Calculated properties

| Crystal | Symmetry | Case | Method | Remark | Result | observed |
|---|---|---|---|---|---|---|
| Y₂PtZn | Amm2, #38 | - | DFT (r2SCAN) | - | cell volume per atom 22.7 A^3/atom | - |
| ordered Mg₀.₂₅Cd₀.₅Zn₀.₂₅S | P3m1, #156 | - | DFT (PBEsol) | - | incompressibility 63 GPa | - |
| RaSnO₃ | Pm3̄m, #221 | - | hybrid DFT (HSE06) | doubtful | harmonic average of the effective mass of holes over crystal directions 1.065 m0 | - |
| MoHgInF₆ | P312, #149 | - | optB86b-vdW+U+SOC | - | net magnetic moment μ 0.10 μB/atom | - |
| delafossite PdCoO2 | R-3m | +1.6% biaxial strain in the (10-10) plane | hybrid DFT (HSE06) | - | cell volume per atom 10.4 A^3/atom | - |
| ordered In₀.₅Ga₀.₂₅Al₀.₂₅Sb₀.₂₅P₀.₇₅ | P1, #1 | - | DFT (PBEsol) | - | cell volume per atom 24.6 A^3/atom | - |
| Mn₂CoGe | F4̄3m, #216 | (001) in-plane biaxial strain of -2% | DFT (PBEsol) | - | net magnetic moment μ 0.75 μB/atom | unstrained Mn2CoGe (F-43m): saturation moment per atom 0.7475 μB (polycrystal, 5 K, SQUID) |
| Ta₄CuAg₂ | Cmmm, #65 | - | DFT (r2SCAN) | - | cell volume per atom 16.7 A^3/atom | - |
| KSnP | R3m, #160 | - | DFT-LDA | - | me* 0.29 m0 | - |
| ordered Si₀.₅Ge₀.₅C | P4̄m2, #115 | - | hybrid DFT (HSE06) | doubtful: it includes the strain energy of another functional's geometry | enthalpy of mixing ΔH_mix from the F4̄3m end members SiC and GeC 7.875 meV per atom | - |
| ordered Hg₀.₅Zn₀.₅S | R3m, #160 | - | r2SCAN0 | - | calculated direct gap Eg,dir 2.101 eV | - |
| Al3PSb2 | P3m1 | on the lattice of Ga3PSb2 | HISS+SOC | - | calculated direct gap Eg,dir 0.809 eV | - |